optB88-vdW run on Sb₂AsS₂ in C2/m, no. 12, neutral As self-interstitial, supercell size: 30 atoms finished: electronic DOS in a window of about ±0.4 eV centered on the Fermi energy = 0.146 states/eV per atom
PW91 run on Au₄In₃Sn in Pmm2, no. 25, Ag-on-Au substitution (next to 2 Au, 3 In and 4 Sn), 12.5% Ag substitution finished: electronic DOS in a window of about ±0.4 eV centered on the Fermi energy = 0.332 states/eV per atom
DFT-r2SCAN run on ordered In₀.₄Ga₀.₄Al₀.₂P(010) surface in Cm, no. 8, t_film = 6.0 Å finished: average nearest-neighbour interatomic distance = 2.379 Å, slab thickness d between the centres of the outermost atoms = 4.557 Å, minimum nearest-neighbour distance = 2.314 Å
RPBE run on AlPS₃, 2D sheet finished: E_vac − EF = 4.44 eV
DFT-PBEsol run on ordered Ge₁.₅Si₁.₅N₄ in C2, no. 5, neutral Ge antisite on the Si site (site 2 of 2), 28-atom supercell, elemental reference states finished: formation energy = 2.32 eV
SevenNet-l3i5 (machine-learned potential) run on InGa₅P₅As in P3m1, no. 156, neutral As antisite on the In site, 48-atom supercell, elemental reference states finished: formation energy = 0.90 eV
DFT-PBEsol run on ordered Hg₀.₄Zn₀.₆S in Cm, no. 8, As-on-S substitution (site 2 of 5), on 1 of 15 sublattice sites (remark: doubtful: it relaxed to a cell whose proportions differ from the given one's by over 8%) finished: ΔE_sub = 2.34 eV
DFT-r2SCAN run on KO₃Cl phase II(112̄0) surface, t_film = 17.1 Å finished: calculated E_gap = 5.65 eV [expt.: bulk KO3Cl (P21/m): band gap = 8.0 eV (reflection and photoemission yield spectra)]